{"formula": "Cu2ZnAl2Se5", "sg": "Cm, monoclinic", "xc": "r2SCANh", "calculated Eg^dir [eV]": 1.632}
{"formula": "Be2GeSiP4", "sg": "I-4", "xc": "M06", "calculated Eg^dir [eV]": 2.727}
{"formula": "MgZn2S2Se", "sg": "I-4m2, tetragonal", "xc": "r²SCAN", "calculated Eg^dir [eV]": 2.595}
{"formula": "ordered Cd0.75Zn0.25O", "sg": "P-43m, cubic", "lab value": "Cd0.75Zn0.25O (alloy, Fm-3m): optical gap = 2.8 eV", "xc": "HSE06", "calculated Eg^dir [eV]": 1.221}
{"formula": "Sn4S6SeTe", "sg": "R3m, rhombohedral", "xc": "LDA", "calculated Eg^dir [eV]": 0.234}
{"formula": "HgSc2Se2Te2", "sg": "C2", "case": "+3% biaxial strain in the (001) plane", "xc": "HSE06", "calculated Eg^dir [eV]": 2.076}
{"formula": "BiSeO", "sg": "I4/mmm", "case": "+2% uniaxial strain along [001]", "xc": "HSE06", "calculated Eg^dir [eV]": 1.262}
{"formula": "tellurobismuthite (Bi2Te3)", "lab value": "smallest direct gap = 0.18 eV", "xc": "HISS", "calculated Eg^dir [eV]": 0.979}
{"formula": "MgGa2TiO6", "sg": "R3, rhombohedral", "xc": "DD-PBE0", "calculated Eg^dir [eV]": 5.803}
{"formula": "ordered Cd0.5Zn0.5Se", "sg": "I-42d, tetragonal", "lab value": "Cd0.5Zn0.5Se (alloy, F-43m): band gap = 2.1 eV (experimental value quoted from Adachi's 2009 compilation)", "xc": "HSE06", "calculated Eg^dir [eV]": 1.829}
{"formula": "CaCu2O4", "sg": "I4_1/a, tetragonal", "case": "same cell size and shape as SrCu2O4", "xc": "LMBJ", "calculated Eg^dir [eV]": 1.668}
{"formula": "Cs2SnCl3Br", "sg": "I4mm, tetragonal", "xc": "DSH+SOC", "calculated Eg^dir [eV]": 2.630}